First-principles data

r2SCAN+D3(BJ) run on C49 hafnium digermanide finished: volume = 17.5 Å³ per atom; vs measured: volume 18.03 Å³/atom (diffraction)
SCAN+rVV10 run on tetragonal H4IP in P4/nmm, Sn incorporated on the P sublattice (Sn_P), 1 in 8 (remark: doubtful: it includes the strain energy of another functional's geometry) finished: substitution energy = 3.49 eV
PET-MAD-S 1.6 (machine-learned potential) run on tetragonal zinc gallium telluride in I-42m finished: volume = 30.5 Å³ per atom
r²SCAN run on monoclinic Bi3SbSc4 in P2/c finished: lattice constant a = 7.327 Å, lattice constant b = 8.445 Å, lattice constant c = 7.325 Å, density = 7.217 g/cm³, mean distance to the nearest neighbour = 2.969 Å, β of the conventional cell = 109.5 °
GGA-PBEsol run on tetragonal Mo2Nb in I4/mmm finished: elastic constant C13 = 155.8 GPa, elastic constant C33 = 426.2 GPa, elastic constant C44 = 87.17 GPa, Poisson's ratio (Hill average) = 0.315, longitudinal speed of sound in a polycrystal = 6.282 km/s, transverse speed of sound in a polycrystal = 3.264 km/s
GGA-PBEsol run on monoclinic BaCuSn in C2/m, (110) surface plane, 8.3 Å film finished: work function = 3.92 eV
r²SCAN run on ZnAl2Se4 in I-42m, Mg substituting for Al, 1 in 10 finished: lattice constant a = 5.458 Å, lattice constant c = 11.38 Å, mean distance from the doped site to its 4 nearest neighbours = 2.557 Å, change in volume per atom = 0.976 %
GGA-PBEsol run on tetragonal Ir8Ni in I4/mmm, (100) surface plane, 8.1 Å film finished: surface energy = 3.31 J/m²
r²SCAN run on monoclinic AlCsTe2 in C2/c finished: hole mass (harmonic mean over directions) = 0.980 m_e
DFT-LDA run on La2SbO2 in I4/mmm, (100) surface, 8.0 Å film (remark: doubtful) finished: density of states within about 0.2 eV of the Fermi level = 0.235 states/eV per atom
HSE run on MnZnFe4O8 in F-43m finished: largest spin moment on one atom = 4.294 μB
r2SCAN+rVV10 run on chalcopyrite cadmium tin diarsenide, Fe incorporated on the Cd sublattice (Fe_Cd), 1 in 8 finished: net spin moment of the cell = 3.999 μB, largest spin moment on one atom = 3.325 μB
rVV10 run on ZrSnS2Te2 in Pm, sheet, 5 layers finished: density of states within about 0.2 eV of the Fermi level = 0.298 states/eV per atom
r²SCAN run on orthorhombic NbPRh in Pnma, neutral O in an interstitial position (O_i), 24-atom cell, from the pure elements finished: formation energy = -0.19 eV
HSE run on CsFeGaF6 in P312, (11-20) surface, 8.1 Å film finished: electron affinity = 2.31 eV
optB88-vdW run on ruthenium metal, substitutional Cu dopant (Cu_Ru), under +1.6% of biaxial strain in the (0001) plane, 2.78% Cu finished: density of states within about 0.4 eV of the Fermi level = 0.837 states/eV per atom